Task: estimate the MACE-MPA-0 (machine-learned potential) result for MnCoPdFe (P4mm).
Answer: bulk modulus K 134 GPa

Q: What does SevenNet-0 (machine-learned potential) give for MnFePtNi5 (Immm) (under uniaxial strain of -1% in the [001] direction)?
A: The cell volume per atom is 11.8 Å^3/atom.

Task: estimate the rev-vdW-DF2 result for H (Cmmm) (strained +1.5% in shear between [010] and [100]).
Answer: theoretical bandgap 8.16 eV
In experiments on unstrained H2 (P63/mmc), the band gap is 14.5 eV (vacuum-ultraviolet absorption).

Task: estimate the DFT (r2SCAN) result for In2GaYN4 (Pm) (at 1.5 GPa).
Answer: CBM effective mass 0.14 m_0

Q: What does CHGNet 0.3.0 (machine-learned potential) give for LaIn3 (Pm-3m)?
A: The bulk modulus K is 45 GPa.

Q: What does DFT (PBEsol) give for Ti2NF2Cl (Pmmm) (under uniaxial strain of -2% in the [010] direction)?
A: The cell volume per atom is 13.0 Å^3/atom.

Task: estimate the hybrid DFT (HSE06) result for ordered In0.5Ga0.5N (P3m1).
Answer: theoretical Eg^dir 1.442 eV
When In0.5Ga0.5N (alloy, wurtzite, P63mc) is measured, the band gap is 1.75 eV (film, 295 K, optical absorption).

Task: estimate the GW (G0W0 from PBE) result for zinc-blende AlP (F-43m) (+2% equibiaxial strain in (001), other strain components zero).
Answer: theoretical bandgap 2.24 eV
Measurements on unstrained AlP (F-43m) find a band gap of 2.5 eV.

Task: estimate the DFT (PBE) result for Ta3Al3C5 (P63/mmc).
Answer: theoretical bandgap 0.00 eV

Task: estimate the r²SCAN+rVV10 result for ScGaO3 (C2/c).
Answer: CBM effective mass 0.47 m_0

Q: What does PBE+D3(BJ) give for ordered AlTe0.25Se0.5S0.25 (P3m1)?
A: The density is 3.520 g/cm3, the mean nearest-neighbor separation is 2.471 angstrom, the cell parameter a is 3.770 angstrom, the c is 16.31 angstrom and the avg. NN distance at the Al site (4 neighbors) is 2.498 angstrom.

Q: What does DFT (PBE) give for Pt2BC2 (I4/mmm)?
A: The DOS within ~0.2 eV of EF is 0.413 states/eV per atom.